Crystal, Symmetry, Case, measured, Method, Remark, Result
L11 CuNi, -, -1.2% biaxial strain in the (0001) plane, -, r²SCAN, doubtful, net magnetic moment 0.14 μB per atom
cubic Co₄Na₃Ge₄, I-43m, -, -, PBE, -, volume 17.1 Å³ per atom
sinoite (Si₂N₂O), -, -3% biaxial strain in the (001) plane, -, r²SCAN, -, calculated band gap 6.10 eV
orthorhombic SiSe₂, Ibam, -1.5% biaxial strain in the (100) plane, "unstrained SiSe2 (bulk chain structure of edge-sharing tetrahedra, Ibam): highest zone-centre phonon = 515 cm⁻¹ (Raman)", r2SCAN+D3(BJ), without LO-TO splitting, highest zone-center phonon frequency 514 cm⁻¹
monoclinic SnNa₂CPO₇, P2₁/m, on the lattice of Na2SnCAsO7, -, PBEsol, -, density of states within about 0.4 eV of the Fermi level 0.169 states/eV per atom
tetragonal Pt₃Pd₂, I4/mmm, -, -, SevenNet-0 (machine-learned potential), without LO-TO splitting, highest zone-center phonon frequency 158 cm⁻¹
monoclinic Ti₂SrBaO₆, Pm, at 4 GPa, "Ti2SrBaO6 (alloy, Pm-3m): smallest direct gap = 3.96 eV (film, optical transmittance)", PBE0, -, calculated smallest direct gap 4.628 eV
In4P3As, R3m, -, -, PBE+D3(BJ), -, volume 26.5 Å³ per atom
Pt2S2SeTe, Cm, -, -, PBE+D3(BJ), -, formation energy -0.39 eV per atom
orthorhombic FeCo, Cmmm, at 2 GPa, FeCo (Pm-3m) at ambient pressure: volume = 11.66 Å³/atom (diffraction), PBEsol, -, volume 10.8 Å³ per atom
KTiOSe, Pmm2, -, -, r²SCAN, doubtful: it includes the strain energy of another functional's geometry, formation energy -1.78 eV per atom
rhombohedral Zr₂Hf₂N₃, R3m, -, -, r2SCAN+rVV10, -, density of states within about 0.2 eV of the Fermi level 0.634 states/eV per atom
chalcopyrite CdGeAs₂, I-42d, -, highest zone-centre phonon = 273.7 cm⁻¹ (room-temperature micro-Raman), optB88-vdW, without LO-TO splitting, highest zone-center phonon frequency 240 cm⁻¹
beta-brass (ZnCu), -, -, volume = 12.77 Å³/atom (diffraction), r²SCAN, -, volume 12.6 Å³ per atom
trigonal TaHf₂C₃, P-3m1, -, -, MS2, -, formation energy -0.90 eV per atom
monoclinic WNiO₄, -, +1% uniaxial strain along [100], -, r²SCAN, not the ground state, net magnetic moment 0.33 μB per atom
GaAs, -, +0.75% biaxial strain in the (110) plane, -, PBE, -, lowest optical phonon at the zone centre (negative if imaginary) 246.5 cm⁻¹
trigonal WSSe, P-3m1, "+1.5% uniaxial strain along [11-20], other dimensions held", -, CHGNet 0.3.0+D3(BJ) (machine-learned potential), -, lowest optical phonon at the zone centre (negative if imaginary) 18.86 cm⁻¹
rhombohedral Sn₃Pb₄Se₇, R-3m, -1% biaxial strain in the (0001) plane, -, MACE-MPA-0 (machine-learned potential), -, volume 28.9 Å³ per atom
cubic perovskite BiBaO₃, -, -, -, r²SCAN, -, density of states within about 0.2 eV of the Fermi level 0.152 states/eV per atom; energy relative to the C2/m structure 28.05 meV/atom
NaY2FeO6, R-3, -, -, r²SCAN, doubtful, hole mass (harmonic mean over directions) 0.972 m_e
rhombohedral Ni₄CaO₈, R-3m, -1.2% biaxial strain in the (0001) plane, -, LDA, doubtful, density of states within about 0.4 eV of the Fermi level 0.526 states/eV per atom; spin polarisation near the Fermi level 33.00 %
tetragonal Hg₃PtSe₃Te, P4/mmm, -, -, RPBE, doubtful, density of states within about 0.2 eV of the Fermi level 0.530 states/eV per atom
orthorhombic CuNi₃Co₄, Pmmm, "+3% uniaxial strain along [010], other dimensions held", -, PET-OMat-S (machine-learned potential), -, "energy relative to the unstrained cell 7.827 meV/atom; uniaxial stress, positive in tension 7.495 GPa"
rhombohedral Fe₂BiAlO₆, R3, on the lattice of ScBiFe2O6, -, HSE06, -, calculated band gap 2.56 eV
PbSnSSe, R3m, -1.6% biaxial strain in the (0001) plane, -, LAK, doubtful: it relaxed to a cell whose proportions differ from the given one's by over 8%, calculated smallest direct gap 1.186 eV
sapphire (Al₂O₃), -, -, -, optB88-vdW, -, mean electron effective mass 0.37 electron masses
trigonal ordered In₀.₅Ga₀.₅P, P3m1, -, In0.5Ga0.5P (phase not stated): band gap = 1.8 eV, LDA, -, calculated band gap 0.54 eV
monoclinic In₂Hg₃Pt₃, Pm, -, -, PET-OMat-S (machine-learned potential), -, lowest optical phonon at the zone centre (negative if imaginary) 27.67 cm⁻¹
Sn₃S₂Se₄, -, nanosheet, -, HSE06, doubtful, ionization potential 6.49 eV
rhombohedral MnMg₃Cs₄F₁₂, R-3m, -, -, PBE+U, -, net magnetic moment 0.25 μB per atom
tetragonal TiNbBa₂O₆, P4/mmm, +1% biaxial strain in the (110) plane, -, PBEsol, -, lattice constant a 4.045 Å; lattice constant c 8.147 Å; density 6.372 g/cm³; mean distance to the nearest neighbour 2.182 Å; shortest distance from Ti to its first shell of neighbours 2.022 Å; longest distance from Ti to its first shell of neighbours 2.042 Å